crystal & space group & system & functional & result & lab value \\
\hline
ZnCN2 & P42/mmc & no spin & r2SCAN meta-GGA & cell volume per atom 12.9 Å³/atom & ZnCN2 (I-42d): volume 13.16 Å³/atom (293 K, diffraction) \\
Ni$_4$PtO$_6$ (nickel platinum oxide) & #70 & (103) facet & r2SCAN+U & VBM depth below vacuum 5.37 eV & - \\
CsTiReN$_4$ (cesium titanium rhenium nitride) & #166 & - & HSE06 hybrid DFT & theoretical E$_g$ 2.20 eV & - \\
Sc2Ti6C7 & C2/m & - & r2SCAN meta-GGA & crystallographic density D$_x$ 4.45 g cm⁻³; signed distance to the hull of all other phases (positive above) 15 meV per atom; E$_{coh}$ per atom 6.85 eV atom⁻¹; DOS(E$_F$) 0.19 per eV per atom & - \\
Pd2AuIn & I4/mmm & (213) surface & r2SCAN meta-GGA & surface energy per unit area 1.28 J/m2 & - \\
HoPd2Ge & Pnma & (201) surface & r2SCAN meta-GGA & E$_{vac}$ − E$_F$ 3.99 eV & - \\
Lu2MgSiO6 & P21/c & interstitial H & r2SCAN meta-GGA & interstitial hydrogen binding energy -3.39 eV; relaxation volume of one H interstitial 3.2 Å3; net cell magnetic moment change ΔM for one added H atom 1 μ_B & - \\
Hf3GeSi5 & Cmcm & - & r2SCAN meta-GGA & crystallographic density D$_x$ 8.39 g cm⁻³; DOS(E$_F$) 0.23 per eV per atom & - \\